Computed values

Cs2AlF5 in P4/mmm by SevenNet-l3i5 (machine-learned potential) → volume 21.7 Å³ per atom [experiment: Cs2AlF5 (Pmn21): volume 19.29 Å³/atom (295 K, diffraction)]
RhNi4Al5 in P4/mmm by PET-OMAD-S (machine-learned potential) → volume 12.0 Å³ per atom
SrZn$_{4}$O$_{5}$ in C2/m by rigid-ion Morse (force field) → volume 11.0 Å³ per atom
ordered Mg$_{0.2}$Zn$_{0.8}$O in Immm by PBEsol → volume 9.6 Å³ per atom
Ni$_{3}$Fe$_{5}$ in Cmmm by PBEsol → volume 10.8 Å³ per atom
InGa$_{5}$NP$_{4}$As in R3 by GFN1-xTB (tight binding) → volume 21.4 Å³ per atom
ScHf$_{2}$Zn$_{3}$ in P4/mmm by PET-MAD-S 1.6 (machine-learned potential) → volume 17.9 Å³ per atom
Ti$_{2}$Pt$_{2}$CoCu$_{3}$ in Pm by HSE06 → volume 13.3 Å³ per atom
Ag2CuAl2 in R-3m by EAM (force field) → volume 15.9 Å³ per atom
BaPb3S4 in P4/mmm by SevenNet-0 (machine-learned potential) → volume 28.9 Å³ per atom
Ti$_{2}$MoNi in Fm$\bar{3}$m by PET-OMat-S (machine-learned potential) → volume 14.5 Å³ per atom
TiWGe$_{2}$Si$_{2}$ in F222 by PET-OMAD-S (machine-learned potential) → volume 14.3 Å³ per atom